Calculated properties

C3H5N3O4 (space group Cc), at 3 GPa by PET-MAD-S 1.6+D3(BJ) (machine-learned potential) (remark: without LO-TO splitting) -> top zone-centre optical mode 3362 cm^-1; vs lab value: C3H5N3O4 (Cc) at ambient pressure: highest zone-centre phonon 3142 cm⁻¹ (infrared)
Ca2NCl (calcium nitride chloride) (space group R-3m), sheared by +1.5% between the [1-100] and [11-20] axes by PBEsol (remark: without LO-TO splitting) -> top zone-centre optical mode 432 cm^-1
Cu4Zn3 (space group I4/mmm) by PBEsol (remark: without LO-TO splitting) -> top zone-centre optical mode 220 cm^-1
C2H2Cl4 (space group P21/c), at 0.5 GPa by r²SCAN+D3(BJ) (remark: without LO-TO splitting) -> top zone-centre optical mode 3112 cm^-1
Au4GeSb3 (space group Pm-3m) by r²SCAN (remark: without LO-TO splitting) -> top zone-centre optical mode 144 cm^-1
VCoGe (space group P4/nmm) by PBEsol (remark: without LO-TO splitting) -> top zone-centre optical mode 359 cm^-1
C18H12Br4 (space group P-1), at p = 6 GPa by r²SCAN+D3(BJ) (remark: without LO-TO splitting) -> top zone-centre optical mode 3257 cm^-1
BaNiCu2 (space group R-3m) by HSE06 (remark: without LO-TO splitting) -> top zone-centre optical mode 212 cm^-1
PdNiCuSn (space group Pmmm) by MACE-MPA-0 (machine-learned potential) (remark: without LO-TO splitting) -> top zone-centre optical mode 205 cm^-1
Hf3WN6 (space group Cmc2_1) by PET-OMAD-S (machine-learned potential) (remark: without LO-TO splitting) -> top zone-centre optical mode 936 cm^-1
Cs2BaZn2Te4 (space group C2/m) by BEEF-vdW (remark: without LO-TO splitting) -> top zone-centre optical mode 181 cm^-1
Y3Sc3Al2N8 (space group R3m) by PBEsol (remark: without LO-TO splitting) -> top zone-centre optical mode 662 cm^-1
TlNa2Bi (space group Pmmn) by vdW-DF-cx (remark: without LO-TO splitting) -> top zone-centre optical mode 175 cm^-1
Nb2Mn3Au (space group P63/mmc) by PBEsol (remark: without LO-TO splitting) -> top zone-centre optical mode 321 cm^-1
Hg2Zn5O7 (space group I-4m2) by r²SCAN (remark: without LO-TO splitting) -> top zone-centre optical mode 529 cm^-1
CsClF6 (space group R-3) by PET-MAD-S 1.6+D3(BJ) (machine-learned potential) (remark: without LO-TO splitting) -> top zone-centre optical mode 576 cm^-1